Calculated properties

crystal; space group; functional; result; measured
Pt4S2Se3Te3; P3m1, No. 156; DFT (LDA); electronic DOS in a window of about ±0.4 eV centered on the Fermi energy 0.335 states/eV per atom; -
PdSi; Pmmn; MACE-MPA-0 (machine-learned potential); atomic volume 14.3 Å³ per atom; PdSi (Pnma): volume 14.65 Å³/atom (diffraction)